Ni3Ag3Sn2 (#25) | MACE-MPA-0 (machine-learned potential) | formation enthalpy 0.05 eV/atom
CsCl-type PdLi | DFT-LDA | DOS near EF (about ±0.2 eV) 0.352 states/eV per atom | average Fermi velocity 7.548 10⁵ m/s
elpasolite cesium lithium lanthanum chloride, [001]–[110] shear strain: +0.75% | DFT (PBEsol) | strain energy per atom 0.053 meV/atom | shear component of the stress tensor 0.078 GPa
15R-carborundum, +1.2% biaxial strain parallel to (0001) | DFT (PBEsol) (remark: without LO-TO splitting) | highest optical phonon frequency at Γ 910 cm^-1; vs experimental value: unstrained SiC (15R, R3m): highest zone-centre phonon 965 cm⁻¹ (Raman)
Ni2PCl (#99) | DFT (PBE) (remark: doubtful: it includes the strain energy of another functional's geometry) | formation enthalpy -0.12 eV/atom
InScO3 (P63/mmc), +0.75% biaxial strain in the (0001) plane | MACE-MPA-0 (machine-learned potential) | cell volume per atom 13.3 Å3/atom
zinc-blende hafnium(IV) carbide, at a pressure of 12 GPa | DFT (PBEsol) (remark: doubtful: the gap is so narrow that the bands may be inverted) | conduction-band effective mass 0.82 m_0
Ta2O5 (Pmm2), -3% biaxial strain in the (001) plane | r2SCAN meta-GGA | conduction-band effective mass 0.60 m_0
RuBi2FeO6 (#12) | DFT (PBEsol) | spin polarization near EF -33.32 % | maximum spin magnetic moment on a single atom 3.046 Bohr magnetons
GeSi2 (#12), +3.6% [100] uniaxial strain, lateral dimensions fixed | optB86b-vdW | calculated Eg 0.39 eV
LiAsSe2 (#123) | r2SCAN meta-GGA (remark: doubtful: it includes the strain energy of another functional's geometry) | formation enthalpy -0.51 eV/atom
Hf2TiSnS8, sheet, +1.5% uniaxial strain in its plane, at right angles to a shortest lattice vector, other dimensions held | DFT (PBEsol) | average distance from each atom to its closest neighbor 2.482 Å | thickness t measured between outermost atomic centres 3.073 Å | shortest S nearest-neighbour distance 2.381 Å | maximum first-shell bond length around sulfur 2.642 Å
LiCNi3 (#221) | DFT (PBE) | net magnetic moment μ 0.12 μB per atom
Na2CoRuO4 (#12) | DFT (PBE) | net magnetic moment μ 0.60 μB per atom
caesium hexafluoroarsenate (#148) | DFT (PBE) | cell volume per atom 18.9 Å3/atom
Zn5S3SeTe (Imm2), -1.5% biaxial strain in the (001) plane | WC | calculated minimum direct band gap 1.249 eV
rhombohedral potassium metaniobate (#160), ε_[11-20] = +0.5%, uniaxial | r2SCAN meta-GGA (remark: doubtful) | direction-averaged hole mass mh (harmonic mean) 1.622 m_0
PdNi3GeSi3 (Pm), at 8 GPa | DFT (PBEsol) | DOS near EF (about ±0.2 eV) 0.315 states/eV per atom
TiNbS4 (#166) | DFT (PBEsol) | formation enthalpy -0.93 eV/atom
vanadium monoarsenide (#194) | WC | DOS near EF (about ±0.2 eV) 0.730 states/eV per atom
o-lithium manganese dioxide, +1% biaxial strain parallel to (010) | r2SCAN meta-GGA | net magnetic moment μ 0.00 μB per atom
WMoS3Se (#156), +2.4% biaxial strain parallel to (0001) | r2SCAN+D3(BJ) | direction-averaged hole mass mh (harmonic mean) 0.642 m_0 | strain energy per atom 17.63 meV/atom | average in-plane stress (σxx + σyy)/2 (tensile > 0) 6.266 GPa
Cd3ZnS3Se (Pm), +2.25% uniaxial strain along [010], other dimensions held | PET-MAD-S 1.6 (machine-learned potential) | strain energy per atom 3.259 meV/atom | σ_uniaxial (tensile > 0) 1.872 GPa
In2CTe (R3m) | PBE+D4 | calculated Eg 0.00 eV
Na2Mg3Te4 (#215) | WC | formation enthalpy -0.79 eV/atom
TaNbMoP3 (Amm2), +1% uniaxial strain along [100] | DFT (PBEsol) | calculated Eg 0.00 eV
Pd2CuSn (Pmm2) | MACE-MPA-0 (machine-learned potential) | lowest zone-center optical phonon frequency (negative if imaginary) 70.34 cm^-1
niobium monophosphide (#109), +0.8% biaxial strain parallel to (001) | PET-OMAD-S (machine-learned potential) (remark: without LO-TO splitting) | highest optical phonon frequency at Γ 365 cm^-1; vs experimental value: unstrained NbP (non-centrosymmetric body-centred tetragonal (NbAs type), I41md): highest zone-centre phonon 389.2 cm⁻¹ (single crystal, 300 K, polarized micro-Raman)
HgCdSeTe (I-4m2) | r2SCAN meta-GGA | total energy with respect to the Pmm2-ordered phase -1.451 meV/atom
platinum ditelluride, atomically thin sheet | DFT (PBE) (remark: doubtful) | conduction-band effective mass 0.22 m_0
Mg2Zn3O5 (#160), -3% biaxial strain parallel to (10-10) | DFT (PBEsol) | cell volume per atom 11.5 Å3/atom
Ge3Si3N8 (#174), -0.75% biaxial strain parallel to (0001) | DFT (PBE) | out-of-plane strain ε⊥ for the (0001) orientation 0.315 %